When K₂Ag₄S₃ (C2/m) is calculated with r²SCAN, the atomic volume is 22.9 Å³ per atom. When it is measured, the volume is 22.82 Å³/atom (diffraction).
We ran r²SCAN on KLaPdO₃ (C2/m) and found that its ΔH_f is -2.19 eV atom⁻¹.
When RbGa₂₅Ge₂₃Te₂₄ (R3) is calculated with r2SCAN+rVV10, the G-modulus is 9 GPa and the Young's modulus of elasticity is 24 GPa.
We ran r²SCAN on CoSiTe (P21/c) and found that its magnetic moment per atom is 0.00 μB/atom.
When CaMgTe₂ (P4/nmm) is calculated with r2SCAN+rVV10, the ΔH_f is -1.43 eV atom⁻¹.
When TlMnPO₄ (Pna2₁) is calculated with r2SCAN+U, the density is 5.41 g cm⁻³ and the energy relative to the most stable decomposition products is -5 meV atom⁻¹.
When Na₂LiAlP₂ (P4̄m2) is calculated with r²SCAN, the atomic volume is 18.4 Å³ per atom. As measured, Na2LiAlP2 (Cmce) has a volume of 19.00 Å³/atom (diffraction).
When Cs₂Cd₃Te₄ (Ibam) is calculated with r2SCAN+rVV10, the atomic volume is 37.9 Å³ per atom. In experiments on Cs2Cd3Te4 (Ibam), the volume is 37.08 Å³/atom (diffraction).
When LiCdI₃ (P3̄m1) is calculated with r2SCAN with spin-orbit coupling, the VBM spin splitting (r2SCAN) is 0.000 meV, the Rashba parameter at the VBM (r2SCAN) is 0.00 eV Å, the spin splitting at the bottom of the conduction band with the r2SCAN meta-GGA is 0.000 meV, the Rashba coupling strength α_R at the bottom of the conduction band in r2SCAN is 0.00 eV Å and the ΔE_valley (VBM, r2SCAN) is 0.000 meV.
We ran r²SCAN on ZrSb (P6₃/mmc) and found that its ΔH_f is -0.80 eV atom⁻¹.
When Cd₂Mn₃O₈ (C2/m) is calculated with HSE, the calculated electronic band gap is 3.15 eV.
We ran GGA-PBE on Cs₃Pr₂AuTe₄ (P3̄m1) and found that its density is 5.26 g cm⁻³ and its energy relative to the most stable decomposition products is 52 meV atom⁻¹.
We ran r2SCAN+D4 on Hg₃AsS₄Cl (P6₃mc) and found that its ΔH_f is -0.34 eV atom⁻¹.
We ran r2SCAN0 on lithium calcium phosphate (P31c) and found that its magnetic moment per atom is 0.00 μB/atom.
When NaCrSe₂ (Fd3̄m) is calculated with r²SCAN, the ΔH_f is -1.08 eV atom⁻¹.
When manganese metagermanate (P2₁/c) (double counting: following, kelvin: 600) is calculated with PBEsol+DMFT at 600 K, the DMFT magnetic-ion character of the band-edge states (lesser of the two edge values, 0 if there is no gap or a broad band defines it) is 0.0 %.